First-principles data

Task: estimate the PET-OMAD-S (machine-learned potential) result for MgTiN2 in P3m1 (at 12 GPa).
Answer: atomic volume 10.6 Å³ per atom

Task: estimate the revPBE result for Sr2HfPbO6 in Fm-3m.
Answer: atomic volume 15.2 Å³ per atom

Task: estimate the GGA-PBE result for Pb2SeTe in R-3m.
Answer: atomic volume 32.6 Å³ per atom

Q: What does PET-OMAD-S (machine-learned potential) give for Pt3Pb2TeS in R3m (-1% uniaxial strain along [0001]) (remark: doubtful: it relaxed to a cell whose proportions differ from the given one's by over 8%)?
A: The atomic volume is 21.9 Å³ per atom.

Q: What does GGA-PBEsol give for In7YN8 in Cmmm?
A: The atomic volume is 12.8 Å³ per atom.

Task: estimate the SevenNet-0 (machine-learned potential) result for Ti2Si3C5 in P3m1 (at 5 GPa).
Answer: atomic volume 11.2 Å³ per atom

Task: estimate the SCAN result for tin(IV) oxide in P42/nmc.
Answer: atomic volume 11.2 Å³ per atom
Experimentally, SnO2 (P42/mnm) has a volume of 11.92 Å³/atom (diffraction).

Q: What does PET-OMat-S+D3(BJ) (machine-learned potential) give for Cd4SrBaAs4 in P-3m1 (at 2 GPa)?
A: The atomic volume is 25.2 Å³ per atom.

Task: estimate the MACE-MPA-0+D3(BJ) (machine-learned potential) result for SbNbO4 in Pnna.
Answer: atomic volume 14.1 Å³ per atom
In the lab, SbNbO4 (Pna21) shows a volume of 13.47 Å³/atom (diffraction).

Q: What does MACE-MPA-0 (machine-learned potential) give for ordered Hf0.25Zr0.75O2 in C222?
A: The atomic volume is 14.8 Å³ per atom.

Task: estimate the GGA-PBE result for L12 Pt3Ti.
Answer: atomic volume 15.4 Å³ per atom
Experiment gives it a volume of 14.80 Å³/atom (diffraction).

Q: What does PET-OMat-S (machine-learned potential) give for SnZrS4 in P-4m2 (at 2 GPa)?
A: The atomic volume is 21.5 Å³ per atom.

Task: estimate the PET-MAD-S 1.6 (machine-learned potential) result for Mg3ZnS3Se in Pmm2 (-3% biaxial strain in the (001) plane).
Answer: atomic volume 22.2 Å³ per atom

Q: What does LDA give for SnSi2C3 in I-4m2?
A: The atomic volume is 11.6 Å³ per atom.

Q: What does PET-OMat-S (machine-learned potential) give for V6BC3 in Amm2?
A: The atomic volume is 9.3 Å³ per atom.

Task: estimate the rSCAN result for 4H-germanium (-1.5% biaxial strain in the (0001) plane).
Answer: atomic volume 22.4 Å³ per atom
Experiment gives unstrained Ge (Fd-3m) a volume of 22.64 Å³/atom (298 K, diffraction).